WC predicts that AlLa2O6Ru in No. 87 has a computed electronic band gap of 0.00 eV.

PBE gives tetragonal silicon disulfide in No. 122 (remark: without LO-TO splitting) a highest optical phonon frequency at Γ of 526 cm^-1. When SiS2 (bulk chain structure of edge-sharing tetrahedra, Ibam) is measured, the highest zone-centre phonon is 630 cm⁻¹ (Raman).

PBEsol predicts that CaPdF6 in R-3 (-1% biaxial strain in the (0001) plane) has an atomic volume of 14.1 A^3/atom. When unstrained CaPdF6 (R-3) is measured, the volume is 14.18 Å³/atom (diffraction).

LDA predicts that BiC2Nb in No. 160 has a m_h* (harmonic average over directions) of 0.628 m_e.

PBE predicts that O5SnW in No. 31 (-3% axial strain in the [100] direction) has a m_h* (harmonic average over directions) of 2.388 m_e, an elastic strain energy of 9.719 meV per atom and a uniaxial stress (tension positive) of -6.935 GPa.

PBE gives MoW in No. 40 an E_f of 0.08 eV/atom.

MACE-MPA-0 (machine-learned potential) predicts that Cu3Sn in No. 194 has a min. optical phonon freq. at Γ (imag. as negative) of 76.99 cm^-1.

r2SCAN predicts that soda niter (sodium nitrate) (pressurized to 2 GPa) has an atomic volume of 11.4 A^3/atom. As measured, NaNO3 (R-3c) at ambient pressure has a volume of 12.50 Å³/atom (diffraction).

PBEsol predicts that AsHg2I in No. 160 has a density of 7.500 g/cm³, an average nearest-neighbor distance ⟨d_NN⟩ of 2.674 Å, a cell length a of 4.499 Å, a lattice parameter c of 22.85 Å and a mean distance d_avg of the 4 nearest atoms from the I site of 3.126 Å.

r2SCAN+D3(BJ) predicts that MgS4Zn3 in No. 156 (-0.75% isotropic strain within the (0001) plane) has a min. optical phonon freq. at Γ (imag. as negative) of 52.06 cm^-1.

r2SCAN gives B4Co2NiPt in No. 6 (-1% isotropic strain within the (100) plane) a computed electronic band gap of 0.00 eV.

PBE gives Co3Fe2Ni3 in No. 166 a cell length a of 4.009 Å, a lattice parameter c of 19.42 Å, a density of 8.562 g/cm³ and an average nearest-neighbor distance ⟨d_NN⟩ of 2.409 Å.